Within r2SCAN+rVV10, Ag4Sn3Se8 (R-3m) is found to have an energy of formation of -0.29 eV per atom.

2H-NbTe2 was studied in rev-vdW-DF2, where its energy of formation equals -0.43 eV per atom.

Bi2(SeO3)2(SeO4) (C2/c) was studied in HSEsol, where its energy of formation equals -0.97 eV per atom.

Within r2SCAN+rVV10, K4SrI6 (R-3c) is found to have an energy of formation of -1.74 eV per atom.

L12 Fe3Al was studied in DFT-r2SCAN, where its energy of formation equals -0.17 eV per atom. Measurements on Fe3Al (Fm-3m) find a formation enthalpy of -78 kJ/mol (assessed experimental data).

Within DFT-r2SCAN, MgBe2Se3 (Cc) is found to have an energy of formation of -1.07 eV per atom.

In15WSe16S8 (P1) was studied in r2SCAN+rVV10, where its energy of formation equals -0.54 eV per atom.

NiOs (P4/mmm) was studied in DFT-r2SCAN, where its energy of formation equals 0.24 eV per atom.

Within DFT-r2SCAN, YSc5N5 (Cm) is found to have an energy of formation of -1.93 eV per atom.

Ni7Ge (Fm-3m) was studied in DFT-r2SCAN, where its energy of formation equals -0.10 eV per atom.

Within r2SCAN+rVV10, (H3O)4HfNbF12 (P-1) is found to have an energy of formation of -2.13 eV per atom.

RbK15Bi8Cl40 (P1) was studied in HSEsol, where its energy of formation equals -1.63 eV per atom.